Simulation summary

Within DFT-r2SCAN, MnFeNi2 (space group I-4m2) (+3.6% biaxial strain in the (001) plane) (remark: not the ground state) is found to have a density of states within about 0.2 eV of the Fermi level of 0.406 states/eV per atom, a mean Fermi velocity of 4.775 10⁵ m/s, a spin polarisation near the Fermi level of -29.24 % and a largest spin moment on one atom of 3.550 μB.

Experimentally, unstrained WS2 (P63/mmc) has a volume of 17.68 Å³/atom (diffraction). Within GFN1-xTB (tight binding), tungsten disulfide (space group P6_3/mmc) (+2.4% biaxial strain in the (0001) plane) is found to have a volume of 17.8 Å³ per atom.

Within PBE+D3(BJ), CuBi2InSe5 (space group P3m1) is found to have a calculated band gap of 0.00 eV.

NiCuAl (space group P3m1) was studied in PET-OMat-S (machine-learned potential), where its shear modulus (Hill average) equals 52.02 GPa, its Young's modulus (Hill average) equals 138.1 GPa, its elastic constant C11 equals 200.3 GPa, its elastic constant C12 equals 99.03 GPa, its elastic constant C13 equals 83.12 GPa and its elastic constant C33 equals 278.4 GPa.

Within rev-vdW-DF2, AlB2-type titanium diboride is found to have a density of states within about 0.2 eV of the Fermi level of 0.136 states/eV per atom.

Within PBE+D3(BJ), ordered Ge0.5Si0.5O2 (space group Cmmm) is found to have a mean electronic relative permittivity of 3.860.

Within DFT-PBE, ordered Ga0.5Al0.5N (space group Pmn2_1) is found to have a bulk modulus of 183 GPa.

Within CHGNet 0.3.0 (machine-learned potential), SrSnHfZrO6 (space group R3m) (-1.5% biaxial strain in the (0001) plane) is found to have an energy relative to the unstrained cell of 3.197 meV/atom and a mean in-plane stress, positive in tension of -2.362 GPa.

Within DFT-PBE, ordered W0.5Mo0.5Co3 (space group P-6m2) (+3% uniaxial strain along [11-20]) is found to have a lattice constant a of 5.105 Å, a lattice constant c of 4.062 Å, a density of 11.26 g/cm³, a mean distance to the nearest neighbour of 2.497 Å, a shortest distance from Co to its first shell of neighbours of 2.479 Å and a longest distance from Co to its first shell of neighbours of 2.720 Å.

ordered PbZr0.5Ti0.5O3 (space group P4mm) (+2.4% biaxial strain in the (001) plane, other dimensions held) was studied in DFT (LDA), where its hole mass (harmonic mean over directions) equals 0.598 m_e.

Cu2PF (space group P-4m2) was studied in vdW-DF-cx (remark: doubtful: it relaxed to a cell whose proportions differ from the given one's by over 8%; without LO-TO splitting), where its top optical phonon equals 398 cm⁻¹.

Within DFT-PBEsol, Cu2CoPtAl4 (space group Cmmm) (-1% biaxial strain in the (100) plane) is found to have a lattice constant a of 5.986 Å, a lattice constant b of 11.66 Å, a lattice constant c of 2.935 Å, a density of 7.926 g/cm³, a mean distance to the nearest neighbour of 2.514 Å and a shortest distance from Pt to its first shell of neighbours of 2.608 Å.

Sc2GaAlS5O (space group Cm) was studied in DFT-PBEsol, where its bulk modulus equals 84 GPa.

Within TPSS, C14 Laves phase NbFe2 (space group P63/mmc) is found to have a net moment of 0.67 μB per atom.

Within GW (G0W0@PBE), hafnium germanate (space group P-4m2) (at 16 GPa) is found to have a calculated band gap of 2.54 eV.

Within SevenNet-0 (machine-learned potential), KGeI2Br (space group P4/mmm) is found to have a bulk modulus of 19 GPa.

ordered Mg0.5Zn0.5O (space group Pmn2_1) (-0.8% biaxial strain in the (001) plane) was studied in DFT-PBE (remark: without LO-TO splitting), where its top optical phonon equals 539 cm⁻¹.

A free-standing 2D crystal of molybdenum disulfide (-1.2% biaxial strain in its plane) was studied in non-SCC DFTB+LJ (tight binding), where its mean electron mass equals 0.61 electron masses.

ordered Sn0.25Ge0.75O2 (space group Cmmm) (-4.5% uniaxial strain along [001]) was studied in DFT-PBE, where its volume equals 10.3 Å³ per atom.

Within MACE-MPA-0 (machine-learned potential), InAlO3 (space group Cm) (-2% biaxial strain in the (001) plane) is found to have a volume of 11.4 Å³ per atom.

Within rev-vdW-DF2, ordered W0.25Mo0.75S0.75Te1.25 (space group Pm) (-1.6% biaxial strain in the (001) plane) is found to have a volume of 22.4 Å³ per atom.

SiGe (space group P3m1) (+1.5% uniaxial strain along [0001]) was studied in PW91, where its calculated smallest direct gap equals 0.391 eV.

Within DFT-PBEsol, CrNiF4 (space group Cmmm) (remark: not the ground state) is found to have a density of 4.511 g/cm³, a mean distance to the nearest neighbour of 1.971 Å, a lattice constant a of 6.452 Å, a lattice constant b of 6.475 Å, a lattice constant c of 3.290 Å and a mean distance from the Cr site to its 6 nearest neighbours of 2.011 Å.

TiSO5 (space group Pnma) (+0.8% biaxial strain in the (100) plane) was studied in PET-OMAD-S (machine-learned potential), where its energy relative to the unstrained cell equals 0.865 meV/atom and its mean in-plane stress, positive in tension equals 1.261 GPa.

Zr3Si5C8 (space group P-4) was studied in MS2, where its energy of formation equals -0.01 eV per atom.

HfZrSe4 (space group P-4m2) was studied in DFT-PBE, where its calculated band gap equals 0.29 eV.

YLuO3 (space group P3m1) (+1.6% uniaxial strain along [0001]) was studied in DFT-PBEsol, where its mean transverse strain equals -0.382 %.

Within PET-OMat-S (machine-learned potential), NbCoAl (space group Amm2) (+1% uniaxial strain along [010]) is found to have an energy relative to the unstrained cell of 1.077 meV/atom and a uniaxial stress, positive in tension of 2.481 GPa.

BaSr2O3 (space group P-3m1) (P3m1 order with 33% unlike pairs) was studied in DFT-PBEsol, where its lattice constant a equals 3.707 Å, its lattice constant c equals 9.132 Å, its density equals 5.510 g/cm³ and its mean distance to the nearest neighbour equals 2.609 Å.

Ti5ZrN6 (space group P-3m1) was studied in LAK (remark: doubtful: it includes the strain energy of another functional's geometry), where its energy of formation equals -1.79 eV per atom.

VPtSe4 (space group C2/m) was studied in PBE+D3(BJ), where its lattice constant a equals 12.40 Å, its lattice constant b equals 3.555 Å, its lattice constant c equals 6.297 Å, its density equals 7.780 g/cm³, its mean distance to the nearest neighbour equals 2.508 Å and its β of the conventional cell equals 120.2 °.

boron phosphate (space group I222) (-1.5% uniaxial strain along [100]) was studied in PBE+D3(BJ), where its energy relative to the unstrained cell equals 4.292 meV/atom and its uniaxial stress, positive in tension equals -7.453 GPa.